crystal & symmetry & system & measured & theory & result \\
\hline
lenaite (AgFeS₂) & - & - & - & DFT (PBE) & ΔE_f -0.29 eV atom⁻¹ \\
KNaAg₂F₅ (potassium sodium silver fluoride) & No. 26 & - & - & r2SCAN meta-GGA & calculated energy gap 0.00 eV \\
RbKCrBr₄ (rubidium potassium chromium bromide) & No. 4 & - & - & r2SCAN+rVV10 & maximum local magnetic moment 3.54 Bohr magnetons; saturation magnetization 0.00 T; FM stabilisation energy against the most favourable competing order -1 meV per magnetic atom \\
NaZn₄Sb₃ (sodium zinc antimonide) & No. 166 & - & - & r2SCAN meta-GGA & rigidity modulus 16 GPa; elastic modulus (E) 43 GPa \\
LiIn₂AlCl₆ (lithium indium aluminum chloride) & No. 44 & - & - & r2SCAN+rVV10 & ΔE_f -1.54 eV atom⁻¹ \\
RbPbO₂ (rubidium lead oxide) & No. 166 & - & - & r2SCAN meta-GGA & ΔE_f -1.19 eV atom⁻¹ \\
intermetallic ZrMnAl₂ & No. 123 & no spin & - & r2SCAN meta-GGA & average volume per atom 15.5 Å^3/atom \\
intermetallic Ni₂Ir₃Cu₅ & No. 81 & - & - & DFT (PBE) & density 13.30 g/cm³; energy above the convex hull of competing phases 52 meV/atom; crystal binding energy relative to isolated atoms 4.86 eV atom⁻¹; electronic DOS g(E_F) 0.97 per eV per atom \\
CuFeCl₄ (copper iron chloride) & No. 112 & - & - & r2SCAN+rVV10 & maximum altermagnetic spin splitting 0.21 eV; mean altermagnetic spin-splitting energy ⟨ΔE⟩ 0.041 eV; altermagnetic (AM) stabilisation energy ΔE = min(E_non-AM) − min(E_AM) 0.4 meV per magnetic atom \\
Ag₂PtCl₆ (silver platinum chloride) & No. 162 & - & - & DFT-LDA & average volume per atom 20.5 Å^3/atom \\
RbScCl₃ (rubidium scandium chloride) & No. 74 & - & - & r2SCAN+rVV10 & net magnetization 0.20 μ_B/atom \\
BaInS₂Br & No. 20 & - & - & r2SCAN+rVV10 & ΔE_f -1.64 eV atom⁻¹ \\
SrAgSb & P63/mmc & - & - & HSE06 hybrid DFT & ΔE_f -0.86 eV atom⁻¹ \\
Rb₂Ti₂O₅ (rubidium titanium oxide) & No. 15 & - & - & r2SCAN+U & density 4.09 g/cm³; energy above the convex hull of competing phases 84 meV/atom \\
HfZnGeO & No. 129 & - & - & HSE06 hybrid DFT & net magnetization 0.00 μ_B/atom \\
MnO (manganese oxide) & No. 63 & - & - & r2SCAN+U & net magnetization 0.00 μ_B/atom \\
BaSn5 & P6/mmm & - & - & r2SCAN meta-GGA & B_0 39 GPa \\
C15 NpNi₂ & - & - & - & r2SCAN meta-GGA & rigidity modulus 51 GPa; elastic modulus (E) 135 GPa \\
intermetallic KCuAu₃Zn & No. 187 & - & - & r2SCAN meta-GGA & net magnetization 0.00 μ_B/atom \\
CoMnO₄ (cobalt manganese oxide) & No. 15 & - & - & r2SCAN+U & average volume per atom 10.6 Å^3/atom \\
GaVMoO₇ (gallium vanadium molybdenum oxide) & No. 1 & - & - & DFT (PBE) & net magnetization 0.00 μ_B/atom \\
intermetallic BaAuCd & No. 194 & - & - & r2SCAN meta-GGA & density 8.10 g/cm³; energy above the convex hull of competing phases 8 meV/atom; crystal binding energy relative to isolated atoms 2.79 eV atom⁻¹; electronic DOS g(E_F) 0.70 per eV per atom \\
ferroelectric LiTaO₃ & - & - & volume 10.56 Å³/atom (diffraction) & r2SCAN meta-GGA & average volume per atom 10.5 Å^3/atom \\
Cs₂NaGaI₆ (cesium sodium gallium iodide) & No. 225 & - & - & r2SCAN+rVV10 & net magnetization 0.00 μ_B/atom \\
RbTlO₂ (rubidium thallium oxide) & No. 166 & - & - & HSE06 hybrid DFT & calculated minimum direct energy gap 2.20 eV; density 8.02 g/cm³; energy above the convex hull of competing phases -33 meV/atom \\
PbLuO2F & Pnma & - & - & r2SCAN+rVV10 & average volume per atom 17.7 Å^3/atom \\
ScZrS₂ (scandium zirconium sulfide) & No. 194 & no spin & - & r2SCAN meta-GGA & ΔE_f -1.92 eV atom⁻¹ \\
Pb₂ScOsO₆ (lead scandium osmium oxide) & No. 12 & - & - & r2SCAN meta-GGA & net magnetization 0.00 μ_B/atom \\
Rb₂NaMnF₆ (rubidium sodium manganese fluoride) & No. 139 & - & - & DFT (PBE) & net magnetization 0.40 μ_B/atom \\
Li₂O (lithium oxide) & No. 225 & compare: elements & volume 8.19 Å³/atom (diffraction), formation enthalpy -2.068 eV/atom (298.15 K) & DFT-LDA & V_LDA 7.56 Å^3/atom; E_form calculated within the LDA -2.096 eV atom⁻¹ \\
BaCoIO₆ & No. 163 & - & - & r2SCAN+U & density 5.39 g/cm³; energy above the convex hull of competing phases -56 meV/atom \\
Ca₄SbI₅ & No. 12 & - & - & r2SCAN+rVV10 & ΔE_f -1.72 eV atom⁻¹ \\